r2SCAN gives H6 La1 Sr1 Tc1 [P3m1, trigonal] a density of 5.33 g cm⁻³ and a cohesion energy of 3.43 eV atom⁻¹.

PBEsol gives BaPd2Al2 [I4/mmm] (wavelength: 633, thickness: 10) a spectrally averaged (400–700 nm) volume-normalised absorption of a small nanosphere in water of 36.8 μm² per μm³, a spectrally averaged (700–1350 nm) volume-normalised absorption of a small nanosphere in water of 4.1 μm² per μm³ and a ⟨ε_2^inter⟩ (λ = 800–2500 nm) of 36.1.

a learned potential, at 300 K with vibrations, on a structure that the potential relaxed and DFT didn't predicts that Mg1 Pd3 [Pm3̄m, cubic] has a mean atomic volume at T = 300 K from a machine-learned force field with lattice vibrations of 14.99 Å3/atom.

r2SCAN predicts that Na1 Tl3 [P2/m, monoclinic] has a formation energy from the elements of -0.08 eV atom⁻¹.

HSE06 gives B2 Na3 O6 Sc1 [P1̄, triclinic] a calculated VBM–CBM gap of 5.49 eV.

r²SCAN+rVV10 gives Ce1 F1 N1 [R3̄m, rhombohedral] a density of 6.72 g cm⁻³ and a cohesion energy of 6.21 eV atom⁻¹.

r2SCAN gives Ag3 Cl4 Cu1 [P4̄3m, cubic] a calculated VBM–CBM gap of 0.73 eV.

HSE06 predicts that Ag1 Cd3 Lu1 Te5 [P3m1, trigonal] has a calculated VBM–CBM gap of 1.53 eV.

r2SCAN gives calcite-type ZnCO₃ a cell volume per atom of 9.3 Å3/atom. In the lab, it shows a volume of 9.39 Å³/atom (diffraction).

r2SCAN gives Ca1 H4 O2 Y2 [Imm2, orthorhombic] a density of 3.73 g cm⁻³ and a cohesion energy of 4.68 eV atom⁻¹.

r²SCAN+rVV10 predicts that Pd1 S1 Si1 [Pca2₁, orthorhombic] has a density of 5.66 g cm⁻³, an energy relative to competing phases of 140 meV/atom and a cohesion energy of 4.70 eV atom⁻¹.

r2SCAN predicts that TaNS [Pmmn] has a high-frequency dielectric constant ε_∞ of 9.48.

r²SCAN+rVV10 predicts that Cl1 Hg2 O1 [C2/m, monoclinic] has a formation energy from the elements of -0.55 eV atom⁻¹.

r2SCAN predicts that Sb5 Sn4 Th1 [R3̄m, rhombohedral] has a width of the hyperbolic energy window of 0.00 eV, a CIELAB chroma C*_ab of 3, a L* colour parameter of 88, an a* (+ red, − green) of -2, a b* of -2 and a lowest plasma energy ħω_p over all polarisations of 2.72 eV.

r²SCAN+rVV10 gives In2 S3 [Fddd, orthorhombic] a formation energy from the elements of -0.75 eV atom⁻¹. Experiment gives In2 S3 (I41/amd) a formation enthalpy of -360 kJ/mol (298 K, thermochemical tables).

an optimally tuned hybrid (PBE-based) predicts that O3 Te1 Tl2 [P3, trigonal] has a tuned fraction of short-range exact exchange of 22.1 % and a ⟨r²⟩ − ⟨r⟩² of the Wannier function used for tuning of 1.09 Å².

PBEsol predicts that Cu1 Pt1 [P6₃/mmc, hexagonal] has a square-wire resistivity ρ (w = 8 nm, T = 300 K) of 8.1 uOhm cm.

r²SCAN+rVV10 gives Br1 I1 Sr1 [Pbcm, orthorhombic] a formation energy from the elements of -2.19 eV atom⁻¹.

r2SCAN predicts that Cd2 Sb2 Sr1 [P3̄m1, trigonal] has a cell volume per atom of 30.8 Å3/atom. In the lab, it shows a volume of 30.04 Å³/atom (diffraction).

r2SCAN predicts that Ge1 Nb1 Pd1 [Pnma, orthorhombic] has a net magnetic moment μ of 0.00 Bohr magnetons per atom.

r²SCAN+rVV10 predicts that Cl1 Mo1 Nb1 O5 [Cm, monoclinic] has a formation energy from the elements of -2.26 eV atom⁻¹.

r2SCAN gives Cu2 Ga1 Sr1 [R3̄m, rhombohedral] a net magnetic moment μ of 0.00 Bohr magnetons per atom.

r²SCAN+rVV10 predicts that Ca1 I3 K1 [R3c, rhombohedral] has a net magnetic moment μ of 0.00 Bohr magnetons per atom.

r2SCAN gives NaLiZn2Sb2 [I-42d] a hole effective mass in the heaviest direction of 0.28 m₀, a VB1–VB2 splitting at the VBM of 0.00 eV, a closest approach in energy of the next band to the lowest conduction band in the vicinity of the CBM of 0.00 eV, a minimum energy spacing between the highest and second-highest valence bands near the band edge of 0.00 eV and an average effective mass of the heavier carrier of 0.28 m₀.

rev-vdW-DF2 predicts that H4 K2 Pd1 [I4/mmm, tetragonal] has a net magnetic moment μ of 0.00 Bohr magnetons per atom.

PBE predicts that sulvanite Cu₃TaTe₄ has a static relative permittivity of 9.4.

PBE gives C4 Ta3 Zr1 [P4/mmm, tetragonal] a density of 12.21 g cm⁻³, an energy relative to competing phases of 24 meV/atom, a cohesion energy of 8.42 eV atom⁻¹ and a density of states at the Fermi energy of 0.32 per eV per atom.

HSE06 predicts that F1 Li1 Mo1 O3 [C2/m, monoclinic] has a cell volume per atom of 12.8 Å3/atom.

HSE06+D3 gives Ag2 C1 O3 [P2₁/m, monoclinic] a net magnetic moment μ of 0.00 Bohr magnetons per atom.

r2SCAN gives O4 Sb1 V1 [C2/c, monoclinic] an electron density-of-states effective mass of 3.97 m₀, an electron effective mass in the lightest direction of 0.68 m₀, a heaviest principal electron mass of 9.03 m₀, a vertical energy gap from the conduction band edge to the next band up of 0.68 eV, a valence-band DOS effective mass of 2.84 m₀ and a m_h* along the lightest direction of 0.48 m₀.

r²SCAN+rVV10 predicts that Al1 Ba1 H1 Si1 [P3m1, trigonal] has a calculated VBM–CBM gap of 0.94 eV.

DD-r²SCANH with spin-orbit coupling gives CaNb2O6 [Pbcn] an offset of the lowest direct gap above the band gap computed with DD-r²SCANH of 0.06 eV.